Simulation summary

With DFT-LDA, we obtain for Rb2GeF6 [Fm-3m] (on the lattice of Cs2GeF6) (remark: doubtful) a hole effective mass m_h* harmonically averaged over directions of 8.236 m₀.

Calculations on rhombohedral ordered Sn0.125Si0.875 [No. 146] with DFT (PBEsol) yield a shear modulus (VRH average) of 52.23 GPa, a VRH-averaged elastic modulus E of 127.7 GPa, a C11 of 147.2 GPa, a C12 of 41.84 GPa, a C13 of 46.52 GPa and a C33 of 127.8 GPa.

Calculations on orthorhombic ordered ZnS0.25Se0.5Te0.25 [No. 25] with HISS (remark: without LO-TO splitting) yield an ω_max(Γ) of 299 cm⁻¹.

With r2SCAN meta-GGA, we obtain for CaPdP2O6 [R3] a lowest optical-branch frequency at the BZ center (negative for an imaginary mode) of 76.92 cm⁻¹, an average high-frequency dielectric constant of 3.051 and an orientationally averaged refractive index in the long-wavelength limit of 1.747.

With DFT (PBEsol), we obtain for tetragonal BaMgSi3 [No. 119] a lowest optical-branch frequency at the BZ center (negative for an imaginary mode) of 117.8 cm⁻¹.

Calculations on trigonal BaLaSi2Zn2 [No. 164] with DFT (PBEsol) yield a near-Fermi-level density of states (DOS, window half-width ≈ 0.2 eV) of 0.634 states/eV per atom, a shear modulus (VRH average) of 43.47 GPa, a VRH-averaged elastic modulus E of 106.2 GPa, a C11 of 138.6 GPa, a C12 of 31.98 GPa and a C13 of 35.56 GPa.

With DFT (PBEsol), we obtain for hexagonal CoGeMn [No. 194] (+3% uniaxial strain along [11-20]) a net spin moment of 0.94 μ_B/atom. As measured, unstrained CoGeMn (P63/mmc) has a net moment of 0.927 μB/atom.

Calculations on trigonal CLaN2O2Y [No. 156] with SevenNet-l3i5 (machine-learned potential) yield a B_0 of 110 GPa.

With PET-MAD-S 1.6 (machine-learned potential), we obtain for MgCd4Se5 [R3m] a mean atomic volume of 28.3 Å³ per atom.

With DFT (PBEsol), we obtain for orthorhombic Br3Cl3Cs2Li4 [No. 23] a v_t (polycrystal) of 1.666 km s⁻¹ and a Θ_D (elastic) of 185.3 K.

Calculations on Au3Ag4 [Immm] (+2.4% uniaxial strain along [010]) with r2SCAN meta-GGA (remark: without LO-TO splitting) yield an ω_max(Γ) of 146 cm⁻¹.

Calculations on CaMgS2 [P4/mmm] (+2.4% biaxial strain in the (001) plane) with HSE06 hybrid DFT yield a lattice strain perpendicular to the (001) planes of -0.996 %.

With rVV10, we obtain for TiSnSe4 [P-3m1] a C33 of 37.64 GPa, a C44 of 8.16 GPa and an isotropic Poisson ratio (VRH) of 0.285.

With r2SCAN meta-GGA, we obtain for hexagonal Pt5W [No. 189] a near-Fermi-level density of states (DOS, window half-width ≈ 0.2 eV) of 1.035 states/eV per atom.

Calculations on rock-salt hafnium nitride [No. 225] with HISS+SOC yield a calculated bandgap of 0.00 eV. Measurements on it find a band gap of 0 eV (a metal, no gap).

Calculations on monoclinic Ni5O16V4Zn [No. 12] with MACE-MPA-0 (machine-learned potential) yield a v_t (polycrystal) of 3.605 km s⁻¹ and a Θ_D (elastic) of 533.0 K.

With DFT-LDA, we obtain for NbNiCu2 [P4mm] a mean atomic volume of 12.3 Å³ per atom.

With r2SCAN meta-GGA, we obtain for Mn3Zn2Al [Cmmm] a mean atomic volume of 13.7 Å³ per atom.

Calculations on rhombohedral CGe3Si3Zr [No. 160] with HSE12s+SOC yield a mean atomic volume of 19.8 Å³ per atom.

Calculations on rhombohedral ordered Mg0.75Zn0.25S [No. 166] with r2SCAN+D3(BJ) yield a mean atomic volume of 16.9 Å³ per atom.

With r2SCAN meta-GGA, we obtain for orthorhombic Mg3MoP4 [No. 31] (-0.5% uniaxial strain along [100]) a calculated bandgap of 0.90 eV.

With HLE17, we obtain for monoclinic Ba2Cu2SSe2 [No. 12] (remark: doubtful) a hole effective mass m_h* harmonically averaged over directions of 0.809 m₀.

With DFT-LDA, we obtain for cubic AgPt2Sn [No. 225] a formation energy per atom of -0.23 eV per atom.

Calculations on orthorhombic Ag7AuSb2Sn2 [No. 42] with r2SCAN meta-GGA yield a mean atomic volume of 20.8 Å³ per atom.